Computed values

CuAlS2 in Pna21 by DD-r2SCANH with spin-orbit coupling → computed E_gap 3.70 eV; vs measured: CuAlS2 (I-42d): band gap = 3.49 eV (300 K, optical)
DyYNi₃P₃O in P4/nmm by r2SCAN meta-GGA (remark: 4f moments left out) → magnetic moment per atom 0.00 μ_B/atom
Y₄CoGa₃W₄O₂₄ in P1, (31̄0) facet, no spin by r2SCAN+rVV10 → surface energy γ 1.26 J m⁻²
In₅Se₂S₄ in R3̄m by r2SCAN meta-GGA → K_0 34 GPa